DFT results

WC-type MoN(11$\bar{2}$0), thickness t = 5.7 Å by PBEsol -> WF 4.4 eV; vs experiment: MoN (phase not stated): work function 5.33 eV (capacitor top electrode material)
SrPtAs(11$\bar{2}$0) [P6$_3$/mmc, hexagonal], thickness t = 6.5 Å by PBE -> WF 3.6 eV
LaSe, (001) slab, film thickness ~9 Å by PBE -> WF 2.4 eV
MnNiCl$_4$, In$_\text{Mn}$ in a sheet, In doping level: 25% by PBEsol -> WF 5.2 eV
Ti2VCN2 [P-3m1], (10-10) surface, 5.2 Å film by vdW-DF-cx (remark: doubtful) -> WF 3.7 eV
In$_2$AsBi, ultrathin sheet by PBEsol (remark: doubtful) -> WF 4.1 eV
HfTi$_2$C$_3$(10$\bar{1}$0) [P$\bar{3}$m1, trigonal], thickness t = 5.5 Å by revPBE -> WF 3.7 eV
ordered Si$_{0.5}$Sn$_{0.5}$(11$\bar{2}$0) [P6$_3$/mmc, hexagonal], thickness t = 3.8 Å by PBE -> WF 4.8 eV
Hf$_2$Zr$_3$C$_2$N$_3$(010) [Immm, orthorhombic], thickness t = 9.1 Å by PBEsol -> WF 2.7 eV
MnZn(110) [Pm$\bar{3}$m, cubic], thickness t = 12.5 Å by PBE -> WF 4.4 eV
WN [P63/mmc], (10-10) surface, 4.9 Å film by PBEsol -> WF 4.9 eV; vs experiment: WN (phase not stated): work function 5 eV (capacitor top electrode material)
β-FeP4 [C2/c], (001) surface, 13.7 Å film by PBEsol (remark: doubtful) -> WF 5.1 eV
Pd [Fm-3m], (110) surface, 12.5 Å film by PBE -> WF 4.8 eV; vs experiment: work function 5.2 eV ((110) face)
MgNiO$_2$(11$\bar{2}$0) [R$\bar{3}$m, rhombohedral], thickness t = 4.5 Å by LDA -> WF 4.2 eV
A7 Sb(0001), thickness t = 7.4 Å by PBEsol -> WF 4.4 eV; vs experiment: Sb (R-3m): work function 4.7 eV
SrMn$_2$As$_2$(11$\bar{2}$0) [P$\bar{3}$m1, trigonal], thickness t = 7.9 Å by PBEsol (remark: not the ground state) -> WF 3.4 eV
ScInNb2S4Se4 [Cm], sheet, 2 layers by r2SCAN+rVV10 -> WF 5.7 eV
CeNi$_2$B$_2$C(100) [I4/mmm, tetragonal], thickness t = 5.4 Å by rev-vdW-DF2 -> WF 4.1 eV
face-centered cubic Ag(110), thickness t = 10.0 Å by r2SCAN -> WF 4.1 eV; vs experiment: work function 4.52 eV (single crystal, (110) face, photoelectric)
Sr$_3$CrN$_3$(0001) [P6$_3$/m, hexagonal], thickness t = 7.9 Å by r2SCAN (remark: doubtful) -> WF 2.5 eV
W4BO [I-4m2], (100) surface, 6.5 Å film by RPBE -> WF 4.2 eV
SnO, In$_\text{Sn}$ in a sheet, In doping level: 25% by PBE -> WF 4.5 eV
ZrPtSi$_2$(010) [Pmc2$_1$, orthorhombic], thickness t = 13.9 Å by r2SCAN -> WF 3.0 eV
ordered Ta$_{0.75}$Nb$_{0.25}$C(110) [P4/mmm, tetragonal], thickness t = 6.7 Å by PBE -> WF 3.5 eV
Ni2InSn [Fm-3m], (110) surface, 9.0 Å film by vdW-DF-C09 -> WF 4.4 eV
YSc$_2$N$_3$(110) [I4/mmm, tetragonal], thickness t = 9.3 Å by AM05 (remark: doubtful) -> WF 2.9 eV
RuAl$_2$(100) [I4/mmm, tetragonal], thickness t = 9.4 Å by r2SCAN -> WF 4.3 eV
TiAl2, (001) film, about 12 Å thick, with Si for the outermost Al by PW91 -> WF 3.9 eV
WGeSi [I4mm], (110) surface, 7.0 Å film by RPBE -> WF 4.4 eV
ZnAl$_2$(001) [Immm, orthorhombic], thickness t = 4.2 Å by PBEsol -> WF 4.3 eV
MgSb$_2$(010) [P2$_1$/m, monoclinic], thickness t = 6.0 Å by PBEsol -> WF 4.1 eV
IrPdGe(100) [P4/nmm, tetragonal], thickness t = 5.8 Å by r2SCAN -> WF 4.9 eV